PbLiH3 (space group Pm-3m, #221), constrained to the LiBaH3 lattice; PBEsol; calculated bandgap energy 0.0 eV
ZrO2 (space group Pca21, #29), +1.5% uniaxial strain parallel to [001]; PBE0@PBE; calculated bandgap energy 6.5 eV [observed: ZrO2 (phase not stated): band gap = 5.8 eV (gate oxide)]
beta-Si3N4 (space group P63/m, #176), biaxial ε∥ = +1%, (10-10) plane; GFN1-xTB (tight binding); calculated bandgap energy 4.9 eV [observed: unstrained Si3N4 (amorphous): band gap = 4.8 eV (photoelectron spectroscopy)]
ZnMgSSe (space group Pmm2, #25), +2% [001] uniaxial strain, lateral dimensions fixed; r²SCANh; calculated bandgap energy 3.0 eV
K2Te (space group Fm-3m), at 2 GPa; GW (G0W0@LDA); calculated bandgap energy 3.8 eV
Zn2CdSeTe2 (space group Cm, #8); PBEsol; calculated bandgap energy 0.7 eV
In3AlN4 (space group Pm), -2.25% uniaxial strain along [010], other dimensions held; PBEsol; calculated bandgap energy 0.3 eV
Zn2GeSiN4 (space group Pc, #7), under biaxial strain of +1% in the (100) plane, other dimensions fixed; HSE06@PBE; calculated bandgap energy 3.8 eV
alpha-CdSO4 (space group Pmn21, #31), biaxial ε∥ = +3%, (100) plane; r2SCAN; calculated bandgap energy 3.7 eV
wurtzite ZnO (space group P63mc, #186); PBE+SOC; calculated bandgap energy 1.0 eV [observed: band gap = 3.37 eV (wurtzite, bulk)]
Bi2Se2Te, two-dimensional crystal; HSEsol; calculated bandgap energy 1.6 eV
fluorite-type SrF2, biaxial ε∥ = -1.2%, (110) plane; HSE06@PBE; calculated bandgap energy 9.2 eV
Ga3InN4 (space group P3m1, #156), -3% uniaxial strain parallel to [0001]; HSE06@PBE; calculated bandgap energy 2.1 eV [observed: Ga3InN4 (alloy, P63mc): band gap = 2.55 eV (film, 105 nm, 295 K, optical transmission)]
Zn2MgO3 (space group Cm, #8), biaxial ε∥ = +3.6%, (100) plane; r2SCAN; calculated bandgap energy 1.8 eV [observed: Zn2MgO3 (alloy, P63mc): band gap = 3.99 eV (film, optical transmission)]
HfPdGe (space group P4/nmm); r2SCAN; calculated bandgap energy 0.0 eV
Mg6LuSc (space group P-6m2), +5.4% shear strain between [11-20] and [0001]; PBE; calculated bandgap energy 0.0 eV